At the PBE level, PtNiAl₂(110) surface (space group Pmmm) (film thickness 10.6 Å) shows a computed E_gap of 0.00 eV.
In experiments on the (110) surface of InP (F-43m), the ionisation energy is 5.69 eV ((110) face, photoelectric threshold). According to LDA, zinc-blende indium phosphide(110) surface (space group F4̄3m) (film thickness 8.3 Å) has an ionization potential of 5.39 eV.